Simulation summary

r²SCAN run on Ba₂AuP in R3m finished: energy relative to the Fm-3m structure = 28.04 meV/atom
r2SCAN+D4 run on KInO₂ in P6₃/mmc, +2% biaxial strain parallel to (112̄0), zero out-of-plane strain finished: energy relative to the unstrained cell = 8.021 meV/atom, mean in-plane stress, positive in tension = 4.261 GPa
SevenNet-0 (machine-learned potential) run on Cd₂Zn₂TeS₃ in Cm finished: bulk modulus = 52 GPa
rev-vdW-DF2 run on r-BN, P = 1.5 GPa finished: calculated band gap = 4.0 eV; vs expt.: BN (3-layer polytype, R3m) at ambient pressure: optical gap = 5.95 eV (8 K, micro-photoluminescence)
HSE run on Ca₂Al₂O₅ in Fmmm finished: calculated band gap = 5.2 eV
HSE run on HfSb2 in P4/nmm (remark: doubtful: it includes the strain energy of another functional's geometry) finished: formation energy = -0.5 eV per atom
HSE run on HfVTi₂N₄ in Pmm2 finished: calculated band gap = 0.0 eV
r²SCAN run on AlIn₂GaPSb₃ in Pm finished: mean distance from In to its 4 nearest neighbours = 2.744 Å, mean distance from Al to its 4 nearest neighbours = 2.633 Å